Calculated properties

SrMnCoSi2 (P4/mmm) / r²SCAN / largest atomic magnetic moment: 3.51 μB / saturation magnetic polarisation J_s: 0.06 T / magnitude of the spin polarisation P at the Fermi energy: 18 % / energy change from FM to the most stable non-FM ordering: -98 meV per magnetic atom
NiGdC2 (Amm2) / r²SCAN / largest atomic magnetic moment: 6.98 μB / saturation magnetic polarisation J_s: 0.00 T / magnitude of the spin polarisation P at the Fermi energy: 0.0 % / energy change from FM to the most stable non-FM ordering: -4 meV per magnetic atom
Pd6CeSb (Fm-3m) / r²SCAN (remark: the magnetic order is undecided) / largest atomic magnetic moment: 0.62 μB / saturation magnetic polarisation J_s: 0.05 T
Ca3Fe2Ge3O12 (Ia-3d) / r2SCAN+U / largest atomic magnetic moment: 4.06 μB / saturation magnetic polarisation J_s: 0.00 T / energy change from FM to the most stable non-FM ordering: -8 meV per magnetic atom
CoLa8O (P-3m1) / r²SCAN / largest atomic magnetic moment: 1.63 μB / magnitude of the spin polarisation P at the Fermi energy: 8 %
sodium chromite (P6_3mc) / GGA-PBE / largest atomic magnetic moment: 2.34 μB / saturation magnetic polarisation J_s: 0.00 T / energy change from FM to the most stable non-FM ordering: -70 meV per magnetic atom
MnZnS2 (Pna2_1) / r2SCAN+rVV10 / largest atomic magnetic moment: 4.12 μB / saturation magnetic polarisation J_s: 0.00 T / energy change from FM to the most stable non-FM ordering: -111 meV per magnetic atom
double perovskite RuYbBa2O6 / r²SCAN / largest atomic magnetic moment: 1.55 μB / saturation magnetic polarisation J_s: 0.00 T / energy change from FM to the most stable non-FM ordering: -31 meV per magnetic atom; vs measured: ordered moment = 2.57 μB (for Ru, 10 K, neutron powder diffraction)